Simulation summary

HSE06 hybrid DFT run on rhombohedral BiFeO3 (space group R3c), -0.75% biaxial strain in the (0001) plane finished: calculated energy band gap = 3.33 eV
PET-OMAD-S (machine-learned potential) run on AlBAs₂ (space group R3m, rhombohedral), +3% uniaxial strain along [0001] (remark: without LO-TO splitting) finished: highest Γ-point phonon frequency = 594 cm^-1
DFT (PBE) run on Ge₅Si₂C (space group P3m1, trigonal) (remark: doubtful) finished: electronic DOS in a window of about ±0.2 eV centered on the Fermi energy = 0.062 states/eV per atom
DFT (PBE) run on SiSn (space group P-3m1, trigonal) finished: length of lattice vector a = 4.209 angstrom, c = 7.187 angstrom, ρ = 4.422 g/cm^3, average nearest-neighbor distance = 2.568 angstrom
DFT (PBEsol) run on Sn₃SiGe₄ (space group Cm, monoclinic) finished: cell volume per atom = 26.8 Å^3/atom
DFT (PBEsol) run on ReMnAl₂Si₂ (space group P-4m2, tetragonal) (remark: not the ground state) finished: electronic DOS in a window of about ±0.2 eV centered on the Fermi energy = 0.408 states/eV per atom, spin polarisation in the vicinity of the Fermi level = -11.13 %, largest single-site spin moment (m_max) = 2.290 μB
DFT (PBE) run on SiCO4 (space group P21) (remark: doubtful) finished: hole effective mass (harmonic mean over directions) = 2.673 m_0
DFT (PBEsol) run on Mo₂NiCo (space group P3m1, trigonal) finished: cell volume per atom = 13.0 Å^3/atom
SCAN run on K2PdO2 (space group Immm) finished: cell volume per atom = 17.0 Å^3/atom
DFT (PBE) run on La₂CrO₆ (space group I-42m, tetragonal), -1% biaxial strain in the (001) plane (remark: doubtful) finished: hole effective mass (harmonic mean over directions) = 2.526 m_0
r2SCAN meta-GGA run on ilmenite-type MgSnO₃ (space group R-3, rhombohedral) finished: min. optical phonon freq. at Γ (imag. as negative) = 159.7 cm^-1, mean high-frequency relative permittivity = 3.567, isotropically averaged refractive index n(λ → ∞) = 1.889, birefringence Δn (ne − no) = -0.089
MACE-MPA-0 (machine-learned potential) run on Ca₂Mg₄AsBi₃ (space group Cm, monoclinic), -2.4% uniaxial strain along [001] finished: cell volume per atom = 28.6 Å^3/atom
DFT (PBEsol) run on Ti2NiSi (space group I-4m2), on the lattice of Mn2NiSi finished: electronic DOS in a window of about ±0.2 eV centered on the Fermi energy = 0.693 states/eV per atom, mean carrier speed at the Fermi energy = 2.341 10⁵ m/s, largest single-site spin moment (m_max) = 0.000 μB
DFT (PBEsol) run on Ba₃In₂O₆ (space group I4/mmm, tetragonal), -2.4% uniaxial strain along [001] finished: cell volume per atom = 16.9 Å^3/atom; vs lab value: unstrained Ba3In2O6 (I4/mmm): volume 17.29 Å³/atom (diffraction)
PET-OMat-S (machine-learned potential) run on MnFeCo₃Ni₃ (space group Pmm2, orthorhombic) finished: B0 = 171 GPa
DFT (PBE) run on B1 LiH, -2% uniaxial strain along [111] finished: length of lattice vector a = 3.978 angstrom, ρ = 0.839 g/cm^3, average nearest-neighbor distance = 1.989 angstrom, smallest first-neighbour distance of hydrogen = 1.989 angstrom, d_max from H to its first coordination shell = 1.989 angstrom, mean lateral strain ε_lat = 0.104 %; vs lab value: unstrained LiH (rock salt, Fm-3m): a = 4.085 Å (X-ray diffraction), density 0.77 g/cm³ (X-ray density)
revPBE run on CrNbVN3 (space group P-62m) (remark: doubtful: it includes the strain energy of another functional's geometry) finished: E_f = -0.97 eV atom⁻¹
DFT (PBE) run on HfWN₂ (space group P-6, hexagonal) finished: cell volume per atom = 11.7 Å^3/atom
MACE-MPA-0 (machine-learned potential) run on K₂IrF₆ (space group P-3m1, trigonal) finished: cell volume per atom = 16.3 Å^3/atom; vs lab value: volume 15.00 Å³/atom (diffraction)
DFT (PBEsol) run on NaLaTi2O6 (space group Amm2), on the lattice of NaLaHf2O6 finished: hole effective mass (harmonic mean over directions) = 1.458 m_0
DFT (PBE) run on FePd₂PtNi₄ (space group P4mm, tetragonal), +0.75% uniaxial strain along [001] finished: electronic DOS in a window of about ±0.2 eV centered on the Fermi energy = 1.250 states/eV per atom, spin polarisation in the vicinity of the Fermi level = -59.81 %, largest single-site spin moment (m_max) = 3.029 μB, ΔE vs. the undeformed cell = 0.264 meV/atom, uniaxial tensile stress (negative in compression) = 0.896 GPa
MACE-MPA-0 (machine-learned potential) run on stumpflite (PtSb) finished: E_f = -0.44 eV atom⁻¹; vs lab value: formation enthalpy -105 kJ/mol (298.15 K, direct synthesis calorimetry)
MACE-MPA-0 (machine-learned potential) run on rock-salt NbC (space group Fm-3m), -3% biaxial strain in the (111) plane finished: cell volume per atom = 11.1 Å^3/atom; vs lab value: unstrained NbC (Fm-3m): volume 11.16 Å³/atom (diffraction)
DFT (PBE) run on GaAlN₂ (space group P3m1, trigonal), +2% biaxial strain in the (0001) plane finished: length of lattice vector a = 3.236 angstrom, c = 15.27 angstrom, ρ = 4.488 g/cm^3, average nearest-neighbor distance = 1.938 angstrom, smallest first-neighbour distance of aluminum = 1.910 angstrom, d_max from Al to its first coordination shell = 1.950 angstrom